Computed values

Ca₂MgRe₃ (P6₃/mmc) was studied in r2SCAN, where its net magnetization equals 0.00 Bohr magnetons per atom.
Within r2SCAN, the (001) surface of MgZn3Te4 (I-42m) is found to have a γ_surf of 0.41 J/m^2.
a (001)-oriented Sr₂Bi₂O₄Se surface (I4/mmm) was studied in r2SCAN+rVV10, where its electron work function equals 2.74 eV.
CaYMgTaO6 (Pc) was studied in r2SCAN, where its formation energy from the elements equals -3.42 eV atom⁻¹.
Within r2SCAN+rVV10, AlIrBr6 (C2) is found to have a formation energy from the elements of -0.83 eV atom⁻¹.
Within a hybrid's calculation of manganese's light (HSE06 ΔSCF on r2SCAN+U's structure, scaled to measurement), magnesium sulfate (I4̄) is found to have a photon energy of Mn(II) emission of 2.37 eV.
Within r2SCAN, copper dissolved at low concentration in Hf₃Os₄Ga (Im3̄m) is found to have a solution enthalpy ΔH_sol of copper of 0.64 eV, a solution energy of Cu at the solubility limit of 0.64 eV, a misfit volume of Cu of -0.1 Å3 and a heat of solution at saturation minus that from the element of 0.00 eV.
Within RPBE against the same mixture relaxed again, CrAl₃C₃ (P6₃/mmc) (compare: mixture) is found to have an energy above the competing-phase mixture (RPBE) of 127 meV per atom.